Crystal, Symmetry, System, Method, Remark, Volume [Å³/atom], experiment
Hf₂NbN₃, No. 139, -, DFT-PBEsol, -, 11.1, -
Y₃O₄Cl, No. 123, -, MACE-MPA-0 (machine-learned potential), -, 17.6, -
In3PAs2, I-4m2, -, DFT-PBE, -, 28.5, -
ordered Ba₁.₅Sr₀.₅ZrPbO₆, No. 107, -, SevenNet-0 (machine-learned potential), -, 15.7, -
Li4FeCo3O8, R-3m, -, CHGNet 0.3.0 (machine-learned potential), -, 8.5, -
Te₂MoO₉, No. 164, at 10 GPa, PET-OMAD-S (machine-learned potential), -, 13.7, -
ordered Sn₀.₂Si₀.₈C, No. 160, uniaxial [11-20] strain of +1.5%, PET-OMat-S (machine-learned potential), -, 11.7, -
Zn6GaAl3O12, Cm, -1% biaxial strain in the (001) plane, DFT (r2SCAN), -, 10.6, -
perovskite-type RbNbO3, Amm2, -, DFT (r2SCAN), -, 13.8, "volume = 13.63 Å³/atom (300 K, diffraction)"
NbTi2Se6, C2/m, -, PBE+D3(BJ), -, 20.6, -
ZrSn₄S₁₀, No. 164, "(0001) biaxial strain, ε = -1.6%", vdW-DF, -, 25.1, -
ordered Cd₀.₅Zn₀.₅S₀.₇₅Se₀.₂₅, No. 156, -, AM05+U, -, 22.6, -
La2CoZrO6, Fm-3m, -, MACE-MPA-0 (machine-learned potential), not the ground state, 13.3, -
L12 LaPb₃, No. 221, "(001) biaxial strain, ε = -1%", DFT (LDA), -, 28.1, unstrained LaPb3 (Pm-3m): volume = 30.16 Å³/atom (diffraction)
ZrRuN₂, No. 166, uniaxial [11-20] strain of -1.5%, optB88-vdW, -, 10.7, -
alpha-moly disilicide, No. 139, uniaxial [110] strain of +1.6%, DFT-PBE, -, 13.7, unstrained MoSi2 (I4/mmm): volume = 13.42 Å³/atom (diffraction)